{"formula": "orthorhombic LiAlSn2O6", "sg": "Pmm2, no. 25", "xc": "GGA-PBEsol", "volume per atom [Å^3/atom]": 12.2}
{"formula": "trigonal MoCu3Al6", "sg": "P3m1, no. 156", "xc": "r²SCAN", "volume per atom [Å^3/atom]": 15.2}
{"formula": "TaMo3Ni2Co2", "sg": "Fmm2", "xc": "HSE", "volume per atom [Å^3/atom]": 12.9}
{"formula": "K5PtAgO2", "sg": "P4/mmm", "xc": "revTPSS", "volume per atom [Å^3/atom]": 29.7}
{"formula": "Ba3ZrTi2O9", "sg": "Cmmm", "case": "at 6 GPa", "xc": "PET-MAD-S 1.6 (machine-learned potential)", "volume per atom [Å^3/atom]": 13.0}
{"formula": "triclinic C14H12O8S4", "sg": "P-1, no. 2", "case": "+1% uniaxial strain parallel to [001]", "xc": "r²SCAN+D4", "volume per atom [Å^3/atom]": 11.2, "experimental value": "unstrained C14H12O8S4 (P-1): volume 11.43 Å³/atom (100 K, diffraction)"}
{"formula": "SnO2", "sg": "Fd-3m", "case": "-1.2% uniaxial strain along [110]", "xc": "rigid-ion Morse (force field)", "volume per atom [Å^3/atom]": 15.1, "experimental value": "unstrained SnO2 (P42/mnm): volume 11.91 Å³/atom (diffraction)"}
{"formula": "rhombohedral Ag2Zn3Ga3", "sg": "R32, no. 155", "xc": "HSE", "volume per atom [Å^3/atom]": 16.6}
{"formula": "Gd2S3-type scandium(III) oxide", "xc": "GGA-PBEsol", "volume per atom [Å^3/atom]": 10.2, "experimental value": "Sc2O3 (Ia-3): volume 11.80 Å³/atom (diffraction)"}
{"formula": "triclinic Sr4Ru2CoNiSi4", "sg": "P1, no. 1", "xc": "r²SCAN", "volume per atom [Å^3/atom]": 24.2}
{"formula": "monoclinic C2As4O4Se3", "sg": "C2/c, no. 15", "xc": "rVV10", "volume per atom [Å^3/atom]": 21.1}
{"formula": "rhombohedral Ba2BiTaO6", "xc": "MACE-MPA-0 (machine-learned potential)", "volume per atom [Å^3/atom]": 16.3}
{"formula": "cubic AuCuSb", "sg": "P2_13, no. 198", "xc": "GGA-PBEsol", "volume per atom [Å^3/atom]": 19.1}
{"formula": "Sr2SnO4", "sg": "P42/ncm", "case": "-1% uniaxial strain along [001]", "xc": "GGA-PBEsol", "volume per atom [Å^3/atom]": 14.8}
{"formula": "orthorhombic Sn2PbSi5", "sg": "Cmm2, no. 35", "xc": "GFN1-xTB (tight binding)", "volume per atom [Å^3/atom]": 25.6}
{"formula": "MoZr3Se6Te2", "sg": "P3m1", "case": "at 4.5 GPa", "xc": "r²SCAN+rVV10", "volume per atom [Å^3/atom]": 23.1}